Simulation summary

Formula  Symmetry  Functional  Atomic volume [Å3/atom]  expt.
Na4TbY3Te8  R-3m  r2SCAN+rVV10  31.1  -
sodium iron oxide Na₅FeO₄  Pbca, no. 61  r2SCAN+U  13.7  volume = 13.95 Å³/atom (diffraction)
NiRhSi4  R-3m  r²SCAN  14.0  -
KTlGa2Cl8  R-3  r2SCAN+rVV10  28.3  -
Mg3RhGa  Pmmn  r²SCAN  18.3  -
cobalt palladium chloride CoPdCl₄  C2/c, no. 15  r2SCAN+U+rVV10  22.3  -
intermetallic PdAg₂Zn₄  P2/m, no. 10  r²SCAN  15.3  -
barium palladium germanide Ba₅Pd₆Ge₆  Im3̄m, no. 229  r²SCAN  24.3  -
intermetallic Ca₂Pd₂Cu  Fdd2, no. 43  r²SCAN  20.6  -
intermetallic Ti₂CuAu  P4/mmm, no. 123  r²SCAN  15.5  -
intermetallic Ti₁₂In₃Al  P4/mmm, no. 123  r²SCAN  18.3  -
Na3Ga3Te2O12  Ia-3d  r²SCAN  11.8  -
intermetallic Ti₂Pd₃Cu₃  R32, no. 155  r²SCAN  13.9  -
Mg2VWO6  P21/c  r2SCAN+U  10.2  -
PdPaGeH  P3m1, no. 156  r²SCAN  15.6  -
Tl2GaBr3  Immm  r2SCAN+rVV10  33.9  -
rubidium cadmium fluoride Rb₄Cd₃F₁₀  I4/mmm, no. 139  r²SCAN  18.1  -
strontium palladium arsenide Sr₂Pd₆As₃  P6̄2m, no. 189  r²SCAN  19.4  -
nickel(III) fluoride  C2, no. 5  r2SCAN+U  11.2  -
Sr2ZnGa3  Fmmm  r²SCAN  25.6  -
neodymium yttrium chromium nitride NdYCrN₄  P2₁/m, no. 11  r²SCAN  14.0  -
intermetallic VRh₆Ga  P4/mmm, no. 123  r²SCAN  13.6  -
silver mercury cadmium fluoride Ag₂HgCdF₈  F222, no. 22  r²SCAN  13.7  -
Bi₂LaO₄Te  P4/mmm, no. 123  r²SCAN  20.1  -